* CuAlAsBr (I212121): DFT (PBE) ΔH$_{f}$ -0.30 eV per atom
* ordered Ba$_{0.5}$Sr$_{0.5}$F$_{2}$ (P4/mmm, No. 123), (100) biaxial strain, ε$_{∥}$ = +2%, ε$_{⊥}$ = 0: HSE06 hybrid DFT calculated direct gap E$_{g}$,dir 8.406 eV
* W3MoSe8 (P-6m2), -1% biaxial strain in the (0001) plane: GFN1-xTB (tight binding) hole eff. mass (directional harmonic avg.) 0.870 mₑ, strain energy 2.237 meV atom⁻¹, mean in-plane stress (negative in compression) -1.939 GPa
* BaSrHfTiO6 (F-43m): DFT (PBEsol) calculated direct gap E$_{g}$,dir 2.435 eV
* ferroelectric lithium metatantalate, (0001)-plane biaxial strain: -1.2%: SevenNet-l3i5+D3(BJ) (machine-learned potential) (remark: without LO-TO splitting) maximum zone-center phonon frequency (no LO-TO splitting) 911 cm⁻¹
* Ag5Pd3 (I4/mmm): DFT-LDA electronic DOS in a window of about ±0.2 eV centered on the Fermi energy 0.365 states/eV per atom
* niobium(IV) selenide (P6$_{3}$/mmc, No. 194), under 2 GPa: r2SCAN+rVV10 electronic DOS in a window of about ±0.2 eV centered on the Fermi energy 0.861 states/eV per atom
* ZrNbCN (R3m, No. 160), (0001)-plane biaxial strain: +2%: DFT (PBEsol) electronic DOS in a window of about ±0.2 eV centered on the Fermi energy 0.347 states/eV per atom, mean Fermi velocity ⟨v$_{F}$⟩ 6.591 10⁵ m/s, mean in-plane stress (negative in compression) 10.17 GPa
* NiCu$_{4}$ (C2/m, No. 12), (100) biaxial strain, ε$_{∥}$ = +1%, ε$_{⊥}$ = 0: r2SCAN meta-GGA calculated band gap 0.00 eV; vs expt.: unstrained Cu0.8Ni0.2 (alloy): band gap = 0 eV (metallic, no gap)
* Ba$_{2}$GaTaO$_{6}$ (P4/mmm, No. 123): WC calculated band gap 1.12 eV
* ordered Ga$_{0.5}$In$_{0.5}$N (R$\bar{3}$m, No. 166): HSE06 hybrid DFT calculated band gap 1.73 eV; vs expt.: Ga0.5In0.5N (alloy, wurtzite, P63mc): band gap = 1.75 eV (film, 295 K, optical absorption)
* ordered In$_{0.875}$Al$_{0.125}$N (Cm, No. 8): r2SCAN meta-GGA ΔH$_{f}$ -0.26 eV per atom